Calculated properties

We ran r2SCAN meta-GGA on CrRuIr<sub>2</sub> (#123) (remark: doubtful) and found that its longitudinal wave velocity of the polycrystalline aggregate is 5.780 km s⁻¹, its isotropic aggregate V<sub>S</sub> is 3.480 km s⁻¹ and its θ<sub>D</sub>^el is 478.1 K.
When V3W5 (Im-3m) is calculated with MACE-MPA-0 (machine-learned potential), the longitudinal wave velocity of the polycrystalline aggregate is 5.493 km s⁻¹, the isotropic aggregate V<sub>S</sub> is 2.572 km s⁻¹ and the θ<sub>D</sub>^el is 348.4 K.
When MnMo5 (Cmmm) is calculated with r2SCAN meta-GGA (remark: not the ground state), the longitudinal wave velocity of the polycrystalline aggregate is 6.065 km s⁻¹, the isotropic aggregate V<sub>S</sub> is 3.157 km s⁻¹ and the θ<sub>D</sub>^el is 423.6 K.
We ran DFT (PBEsol) on PuGe2 (P6/mmm) (remark: not the ground state) and found that its longitudinal wave velocity of the polycrystalline aggregate is 3.204 km s⁻¹, its isotropic aggregate V<sub>S</sub> is 1.526 km s⁻¹ and its θ<sub>D</sub>^el is 187.6 K.
We ran DFT (PBEsol) on CsBH2F2 (P-4m2) (Pmm2 order with 67% unlike pairs) and found that its longitudinal wave velocity of the polycrystalline aggregate is 2.664 km s⁻¹, its isotropic aggregate V<sub>S</sub> is 1.385 km s⁻¹ and its θ<sub>D</sub>^el is 179.2 K.
When europium dicarbide (#15) is calculated with r2SCAN meta-GGA, the longitudinal wave velocity of the polycrystalline aggregate is 3.962 km s⁻¹, the isotropic aggregate V<sub>S</sub> is 2.221 km s⁻¹ and the θ<sub>D</sub>^el is 286.5 K.
We ran PET-OMAD-S (machine-learned potential) on CaLaAuGa (F-43m) and found that its longitudinal wave velocity of the polycrystalline aggregate is 3.402 km s⁻¹, its isotropic aggregate V<sub>S</sub> is 1.675 km s⁻¹ and its θ<sub>D</sub>^el is 192.7 K.
We ran rVV10 on Rh<sub>5</sub>Co (#164) and found that its longitudinal wave velocity of the polycrystalline aggregate is 5.999 km s⁻¹, its isotropic aggregate V<sub>S</sub> is 3.419 km s⁻¹ and its θ<sub>D</sub>^el is 469.5 K.
When Ti6RhPd (Pm-3) is calculated with MACE-MPA-0 (machine-learned potential), the longitudinal wave velocity of the polycrystalline aggregate is 5.408 km s⁻¹, the isotropic aggregate V<sub>S</sub> is 2.307 km s⁻¹ and the θ<sub>D</sub>^el is 309.3 K.
We ran PET-OMat-S (machine-learned potential) on TiFeNiAl (#216) and found that its longitudinal wave velocity of the polycrystalline aggregate is 6.249 km s⁻¹, its isotropic aggregate V<sub>S</sub> is 3.053 km s⁻¹ and its θ<sub>D</sub>^el is 439.7 K.
We ran SevenNet-0 (machine-learned potential) on V<sub>6</sub>SnSb (#200) and found that its longitudinal wave velocity of the polycrystalline aggregate is 5.339 km s⁻¹, its isotropic aggregate V<sub>S</sub> is 2.494 km s⁻¹ and its θ<sub>D</sub>^el is 337.7 K.
When TiFe<sub>2</sub>Cd (#123) is calculated with DFT (PBEsol) (remark: doubtful), the longitudinal wave velocity of the polycrystalline aggregate is 5.173 km s⁻¹, the isotropic aggregate V<sub>S</sub> is 2.823 km s⁻¹ and the θ<sub>D</sub>^el is 390.2 K.
We ran SevenNet-0 (machine-learned potential) on Nb<sub>6</sub>WSi (#200) (cell parameters taken from V<sub>6</sub>WSi) and found that its longitudinal wave velocity of the polycrystalline aggregate is 7.907 km s⁻¹, its isotropic aggregate V<sub>S</sub> is 3.238 km s⁻¹ and its θ<sub>D</sub>^el is 455.3 K.
When Cu<sub>2</sub>RhCo<sub>4</sub>Ni (#123) is calculated with DFT (PBEsol), the longitudinal wave velocity of the polycrystalline aggregate is 5.865 km s⁻¹, the isotropic aggregate V<sub>S</sub> is 3.017 km s⁻¹ and the θ<sub>D</sub>^el is 450.3 K.
We ran PET-OMat-S (machine-learned potential) on Cu3IrCd8 (Pm-3m) and found that its longitudinal wave velocity of the polycrystalline aggregate is 3.217 km s⁻¹, its isotropic aggregate V<sub>S</sub> is 1.391 km s⁻¹ and its θ<sub>D</sub>^el is 168.8 K.
When Cs<sub>4</sub>MoS<sub>4</sub> (#215) is calculated with MACE-MPA-0 (machine-learned potential), the longitudinal wave velocity of the polycrystalline aggregate is 2.607 km s⁻¹, the isotropic aggregate V<sub>S</sub> is 1.525 km s⁻¹ and the θ<sub>D</sub>^el is 147.2 K.
When Pt<sub>2</sub>CuZn (#225) is calculated with DFT (PBEsol), the longitudinal wave velocity of the polycrystalline aggregate is 4.366 km s⁻¹, the isotropic aggregate V<sub>S</sub> is 2.019 km s⁻¹ and the θ<sub>D</sub>^el is 284.2 K.
We ran DFT (PBEsol) on NaZnPbSb (#216) and found that its longitudinal wave velocity of the polycrystalline aggregate is 2.548 km s⁻¹, its isotropic aggregate V<sub>S</sub> is 0.841 km s⁻¹ and its θ<sub>D</sub>^el is 96.09 K.
We ran DFT (PBEsol) on Li<sub>2</sub>HgSiSe<sub>4</sub> (#39) and found that its longitudinal wave velocity of the polycrystalline aggregate is 3.272 km s⁻¹, its isotropic aggregate V<sub>S</sub> is 1.650 km s⁻¹ and its θ<sub>D</sub>^el is 191.2 K.
We ran SevenNet-l3i5 (machine-learned potential) on ordered Sn<sub>0.5</sub>Si<sub>0.5</sub>O<sub>2</sub> (#216) and found that its longitudinal wave velocity of the polycrystalline aggregate is 7.022 km s⁻¹, its isotropic aggregate V<sub>S</sub> is 2.864 km s⁻¹ and its θ<sub>D</sub>^el is 340.6 K.
We ran PET-OMat-S (machine-learned potential) on ZrCu<sub>4</sub>Zn (#216) and found that its longitudinal wave velocity of the polycrystalline aggregate is 4.890 km s⁻¹, its isotropic aggregate V<sub>S</sub> is 2.532 km s⁻¹ and its θ<sub>D</sub>^el is 351.0 K.
We ran SevenNet-0 (machine-learned potential) on MnFe<sub>2</sub>Al (#216) (remark: not the ground state) and found that its longitudinal wave velocity of the polycrystalline aggregate is 5.039 km s⁻¹, its isotropic aggregate V<sub>S</sub> is 2.498 km s⁻¹ and its θ<sub>D</sub>^el is 361.2 K.
When RuPdSb (#216) is calculated with PET-OMat-S (machine-learned potential), the longitudinal wave velocity of the polycrystalline aggregate is 4.653 km s⁻¹, the isotropic aggregate V<sub>S</sub> is 2.160 km s⁻¹ and the θ<sub>D</sub>^el is 271.9 K.
When Co<sub>5</sub>NiTe<sub>8</sub> (#216) is calculated with MACE-MPA-0 (machine-learned potential), the longitudinal wave velocity of the polycrystalline aggregate is 4.291 km s⁻¹, the isotropic aggregate V<sub>S</sub> is 2.264 km s⁻¹ and the θ<sub>D</sub>^el is 272.4 K.
We ran r2SCAN meta-GGA on Ta<sub>5</sub>WCo<sub>6</sub> (#71) (cell parameters taken from Ta<sub>5</sub>WMo<sub>6</sub>) and found that its longitudinal wave velocity of the polycrystalline aggregate is 4.153 km s⁻¹, its isotropic aggregate V<sub>S</sub> is 2.389 km s⁻¹ and its θ<sub>D</sub>^el is 310.5 K.
When cubic perovskite BaNbO3 (Pm-3m) (at 2 GPa) is calculated with PET-OMAD-S (machine-learned potential), the longitudinal wave velocity of the polycrystalline aggregate is 6.717 km s⁻¹, the isotropic aggregate V<sub>S</sub> is 3.687 km s⁻¹ and the θ<sub>D</sub>^el is 514.7 K.
We ran MACE-MPA-0 (machine-learned potential) on cobalt (#225) and found that its longitudinal wave velocity of the polycrystalline aggregate is 6.216 km s⁻¹, its isotropic aggregate V<sub>S</sub> is 3.428 km s⁻¹ and its θ<sub>D</sub>^el is 513.0 K. Experiment gives it a Debye temperature of 410 K (cubic). Experiment gives Co (P63/mmc) a longitudinal speed of sound of 5.827 km/s (298 K) and a transverse speed of sound of 3000 m/s.
When NbNi<sub>7</sub> (#225) is calculated with SevenNet-0 (machine-learned potential), the longitudinal wave velocity of the polycrystalline aggregate is 5.795 km s⁻¹, the isotropic aggregate V<sub>S</sub> is 2.685 km s⁻¹ and the θ<sub>D</sub>^el is 396.9 K.
When NiAlSn (#216) (cell parameters taken from NiAlGe) is calculated with MACE-MPA-0 (machine-learned potential), the longitudinal wave velocity of the polycrystalline aggregate is 6.253 km s⁻¹, the isotropic aggregate V<sub>S</sub> is 2.928 km s⁻¹ and the θ<sub>D</sub>^el is 396.6 K.
We ran PET-OMat-S (machine-learned potential) on Ti<sub>3</sub>NbN (#221) (cell parameters taken from Hf<sub>3</sub>NbN) and found that its longitudinal wave velocity of the polycrystalline aggregate is 5.216 km s⁻¹, its isotropic aggregate V<sub>S</sub> is 2.814 km s⁻¹ and its θ<sub>D</sub>^el is 359.2 K.
When WCu<sub>7</sub> (#225) is calculated with GFN1-xTB (tight binding), the longitudinal wave velocity of the polycrystalline aggregate is 3.637 km s⁻¹, the isotropic aggregate V<sub>S</sub> is 1.620 km s⁻¹ and the θ<sub>D</sub>^el is 222.7 K.
We ran MACE-MPA-0 (machine-learned potential) on Ti<sub>6</sub>Cd<sub>2</sub>C (#225) and found that its longitudinal wave velocity of the polycrystalline aggregate is 5.377 km s⁻¹, its isotropic aggregate V<sub>S</sub> is 2.700 km s⁻¹ and its θ<sub>D</sub>^el is 355.9 K.